| Crystal | Space group | Functional | Result | expt. |
|---|---|---|---|---|
| P₃N₃Br₃F₃ | Cmc2₁ | HSE06 hybrid DFT | calculated smallest direct gap 5.99 eV | - |
| AgIn3Sb2Te2 | C2 | HSE06 hybrid DFT | calculated smallest direct gap 0.51 eV | - |
| AgCdGaTe₃ | Cc | r2SCAN+rVV10 | calculated smallest direct gap 0.42 eV | - |
| BeGeN2 | Pna21 | HSE06 hybrid DFT | calculated smallest direct gap 5.00 eV; calculated SOC-corrected band gap 4.99 eV | BeGeN2 (Pmc21): band gap 4.9 eV (powder, diffuse reflectance) |